DFT results

Formula & Symmetry & Case & experimental value & Functional & Mean atomic volume [Å^3/atom] \\
\hline
Th$_2$PdAu$_3$ & P-6m2 & - & - & DFT-r2SCAN & 22.5 \\
ordered Hf$_{0.5}$Ti$_{0.5}$N & C2 & +1.2% biaxial strain in the (001) plane & - & PET-MAD-S 1.6 (machine-learned potential) & 10.8 \\
BiSb3Se6 & R3m & -4.5% biaxial strain in the (0001) plane & - & PBE+D3(BJ) & 25.5 \\
zinc blende CdTe & F-43m & -1% uniaxial strain along [111] & unstrained CdTe (F-43m): volume 34.01 Å³/atom (diffraction) & PET-OMAD-S+D3(BJ) (machine-learned potential) & 32.8 \\